PBEsol predicts that D019 Ir3W(0001) (t_film = 8.8 Å) has a WF of 5.44 eV.

HSE06 gives rocksalt NaBr(110) (Fm-3m) (t_film = 4.3 Å) an electron affinity (EA) of 2.07 eV. Experiment gives NaBr (Fm-3m) an electron affinity of 0.4 eV (experimental parameter quoted from the review by Poole et al.).

rev-vdW-DF2 gives Br on the Se site (next to 3 Nb) in NbVSe2S2 (P3m1) (site fraction 1/8) (remark: doubtful) a total magnetic moment per cell of 2.579 μB.

PBEsol predicts that the (110) surface of CsKSe (F-43m) (8.5 Å film) has a surface formation energy of 0.20 J/m^2.

r2SCAN gives W3MoTe7Se (Pm) (remark: doubtful: it includes the strain energy of another functional's geometry) a ΔE_f of -0.17 eV/atom.

r2SCAN predicts that WGeSi (Cmcm) has a density of electronic states g(E) within roughly 0.2 eV on either side of the Fermi level of 0.124 states/eV per atom.

PBEsol gives the (11-20) surface of Si2CGe (P3m1) (6.9 Å film) (remark: doubtful: the gap is so narrow that the bands may be crossed or inverted) a calculated direct gap E_g,dir of 0.429 eV.

PBEsol gives the (010) surface of Ba2LaSbO6 (C2/m) (6.1 Å film) an electron affinity (EA) of 2.54 eV.

SevenNet-l3i5 (machine-learned potential) predicts that a neutral missing Hf atom (site 2 of 2) in ZrHf3O8 (Pmm2) (24-site supercell, all Δμ = 0 relative to the elemental phases) has an E_form of 16.37 eV.

r2SCAN+D3(BJ) gives P on the S site (site 2 of 3) in SnSSe (P3m1) (site fraction 1/12) an energy of substitution of 2.17 eV.

LDA gives ZnMgO2(010) (Cm) (t_film = 6.6 Å) a calculated band gap of 1.97 eV. As measured, Mg0.5Zn0.5O (alloy) has a band gap of 4.5 eV (film, metastable solid solution).

r2SCAN gives Al3PAs2 (P3m1) an a-axis lattice constant of 3.968 Å and a c of 9.713 Å.

PBE gives AlGa3N4 (Pm) a bulk modulus B_0 of 178 GPa.

PBE+D3(BJ) gives a sheet of TiZrP2Cl2 (Pmm2) (2-layer) a density of electronic states g(E) within roughly 0.2 eV on either side of the Fermi level of 0.148 states/eV per atom.

rSCAN gives Pb on the Ge site (next to 6 Co and 3 Ti) in Co3Ti3Ge2Si (P3) (site fraction 1/6) a density of electronic states g(E) within roughly 0.4 eV on either side of the Fermi level of 0.668 states/eV per atom.

r2SCAN+D3(BJ) predicts that a neutral Cu interstitial in WMoS4 (Pmma) (24-atom cell) has a greatest distance moved by any host atom of 0.147 Å.

HSE06@PBE gives monoclinic HfO2(001) (t_film = 10.3 Å) a calculated band gap of 5.56 eV. Measurements on bulk HfO2 (monoclinic, P21/c) find a band gap of 5.7 eV.

LDA gives WTiC2(11-20) (R-3m) (t_film = 7.6 Å) a WF of 4.44 eV.

r2SCAN predicts that GaInCdSe4 (I-4) has a Γ-point frequency of the computational cell's topmost phonon branch of 249.0 cm^-1 and an alloy formation enthalpy from the I-4 parent compounds CdGa2Se4 and CdIn2Se4 of -0.337 meV/atom.

PBE predicts that C on the N site (next to 4 Hf and 2 Zr) in ZrHfN2 (Pmma) (site fraction 1/16) (remark: doubtful: it includes the strain energy of another functional's geometry) has an energy of substitution of 1.71 eV.

CHGNet 0.3.0 (machine-learned potential) predicts that alpha-TiO(100) (C2/m) (t_film = 14.1 Å) has a surface formation energy of 0.73 J/m^2.

PBEsol predicts that In3Cd3ZnMg (P1) (remark: doubtful: the cell and its end members may not have kept one structure) has an alloy formation enthalpy from the Cm parent compounds Mg2Cd3In3 and Zn2Cd3In3 of 7.949 meV/atom.

PBE gives the (100) surface of Au3In (I4/mmm) (6.2 Å film) (remark: doubtful: it includes the strain energy of another functional's geometry) a surface formation energy of 0.69 J/m^2.

PBE predicts that a (001) film of Pt (about 10 Å thick, with Rh for the outermost Pt) has an average distance from each atom to its closest neighbor of 2.712 Å, a thickness between the outermost atoms of 7.668 Å and a shortest interatomic distance between a substituted site and the remainder of the film of 2.689 Å.

AM05 gives Bi on the Ta site (site 2 of 2) in WTaN2 (Pmm2) (site fraction 1/6) a density of electronic states g(E) within roughly 0.4 eV on either side of the Fermi level of 0.347 states/eV per atom.

HSE06@PBE gives CaLiN(010) (Pnma) (t_film = 3.6 Å) an ionization energy of 3.13 eV.

r2SCAN gives α-cristobalite-like CO2(100) (t_film = 8.1 Å) an electron affinity (EA) of 3.37 eV.

r2SCAN gives InP(110) (t_film = 16.9 Å) an electron affinity (EA) of 4.06 eV. Measurements on the (110) surface of InP (F-43m) find an electron affinity of 4.4 eV ((110) face, derived from the photoelectric threshold).

PBE predicts that NbTaLi2O6(11-20) (R-3) (t_film = 10.3 Å) has an electron affinity (EA) of 3.82 eV.

r2SCAN gives In on the Pb site (5-fold site) in lanarkite (Pb2SO5) (25% In-doped) a calculated largest energy gap near the Fermi level of 0.981 eV and a calculated gap between the highest occupied and lowest unoccupied levels of 0.766 eV.

PBE+D3(BJ) predicts that Hf3Se5Te (R3) has an atomic volume of 25.2 Å³ per atom.

PBE gives a sheet of Sn2Ge6S3Se5 a harmonic average of the effective mass of holes over crystal directions of 0.360 m_0.